At the DFT (PBEsol) level, N2 Si1 Zn1 (P3m1) ((0001) in-plane biaxial strain of +2.4%) shows an average volume per atom of 11 Å³ per atom.

At the DFT (PBEsol) level, CaB3C3 (R3m) shows a bulk modulus B of 142 GPa.

At the r2SCAN meta-GGA level, body-centered cubic Ta shows an average volume per atom of 18 Å³ per atom. Experimentally, Ta (Im-3m) has a volume of 18.06 Å³/atom (diffraction).

At the SevenNet-l3i5 (machine-learned potential) level, Hf1 N3 Ta1 Zr1 (P3m1) shows a Hill shear modulus of 91.22 GPa, a modulus of elasticity (Hill average) of 245.8 GPa, an elastic constant C11 of 400.5 GPa, an elastic constant C12 of 217.3 GPa, an elastic constant C13 of 214.6 GPa and an elastic constant C33 of 331.1 GPa.

According to DFT (PBEsol), F1 O2 Ta1 (P4/mmm) (uniaxially strained by +1.5% along [110], zero transverse strain) has a strain energy per atom of 3.645 meV atom⁻¹ and a σ (uniaxial, tension positive) of 5.588 GPa.

According to r2SCAN meta-GGA, Bi2 K1 Li1 O6 (R3m) has a calculated density of 6.259 g cm⁻³, an average nearest-neighbor distance ⟨dNN⟩ of 2.135 Å, an a-axis length of 5.829 Å, a cell parameter along the c axis of 15.15 Å and a ⟨d⟩ from the Bi site to its 3 NNs of 2.122 Å.

At the r2SCAN meta-GGA level, Al2 Ni3 O6 (Pnnm) shows a largest atomic spin magnetic moment of 1.670 μB.

According to HSE06@PBE, a sheet of GeSb2Se2Te2 (+1% uniaxial strain in its plane, at right angles to a shortest lattice vector) (remark: doubtful) has a conduction band minimum below the vacuum level of 3.9 eV.

According to BLYP, Sr2Hg2CTe (P-6) (at 1 GPa) has a DOS near EF (about ±0.4 eV) of 0.273 states/eV per atom.

At the GLLB-SC level, Sr2SnTiO6 (Fm-3m) (at 10 GPa) shows a theoretical minimum direct energy gap of 5.894 eV.

At the optB88-vdW level, Au4Al5Ga3 (P-43m) shows a DOS near EF (about ±0.4 eV) of 0.325 states/eV per atom.

At the DFT (PBE) level, Ga1 In1 P2 (Amm2) shows a theoretical electronic band gap of 0.6 eV. In the lab, Ga0.5In0.5P (alloy, F-43m) shows a band gap of 1.98 eV.